Simulation summary

TiCd [P4/nmm, #129] by r²SCAN → atomic volume 19 Å3/atom [measured: volume = 18.88 Å³/atom (diffraction)]
Ag$_{3}$AuS$_{2}$ [R32, #155] by r²SCAN shifted to the HSE06 gap → ordinary index n$_{o}$ at 589 nm (E ⊥ c) 2.91, c-axis refractive index at 589 nm 3.02
C$_{30}$H$_{28}$N$_{2}$O$_{4}$S$_{4}$ [P$\bar{1}$, #2] by HSE → calculated E$_{gap}$ 1.8 eV
Cu2Al2Se3S [C2] by r²SCAN → average volume of copper atoms by Bader partitioning 14.9 Å3, average volume of aluminum atoms by Bader partitioning 6.1 Å3, average volume of selenium atoms by Bader partitioning 32.0 Å3, average volume of sulfur atoms by Bader partitioning 28.0 Å3
La2InSn [Amm2] by r²SCAN (remark: metallic, and in good metals electrons carry most of the heat) → Pugh ratio (K/G) 1.80, longitudinal wave speed c$_{L}$ 3.82 km/s, transverse elastic wave velocity v$_{t}$ 2.16 km/s, average sound velocity 2.40 km/s, θ$_{D}$ 224 K, minimum phonon thermal conductivity 0.44 W/(m·K)
K2CrP2S7 [C2/m] by r²SCAN+rVV10 → main component V$_{zz}$ of the EFG tensor at K 0.54 ×10²¹ V/m², (V$_{xx}$ − V$_{yy}$)/V$_{zz}$ at the K site 0.35, absolute value of the nuclear quadrupole coupling constant of potassium 0.792 MHz, highest K NQR frequency 0.404 MHz, main component V$_{zz}$ of the EFG tensor at Cr -3.05 ×10²¹ V/m², (V$_{xx}$ − V$_{yy}$)/V$_{zz}$ at the Cr site 0.18
K$_{3}$MnF$_{6}$ [P2$_{1}$/c, #14] by r²SCAN+U → first-order pressure coefficient of the electronic gap -3.0 meV/GPa, calculated volume deformation potential of the band gap a$_{V}$ 0.12 eV, calculated dE_g^dir/d ln V -0.05 eV, log-log slope of magnetic moment versus volume 0.04, bulk modulus −V(∂P/∂V) 39.3 GPa
orthorhombic Cu$_{2}$CdGeSe$_{4}$ by r²SCAN → average electron effective mass 0.07 m_e